DFT results

compound, space group, theory, result, measured
cristobalite-type BPO4, -, PBE0, average volume per atom 10.7 Å3/atom, volume = 10.38 Å³/atom (diffraction)
LiPF6, "R-3, #148", an optimally tuned hybrid, theoretical bandgap energy 15.33 eV, -
BPH3F5, "P1, #1", r²SCAN+D4, ρ_calc 2.18 g cm⁻³, -
CsRb2Au3Bi2, R3m, r²SCAN+rVV10, ρ_calc 7.84 g cm⁻³; E_hull (compound itself excluded from the hull) 29 meV/atom; atomisation energy per atom 2.78 eV atom⁻¹, -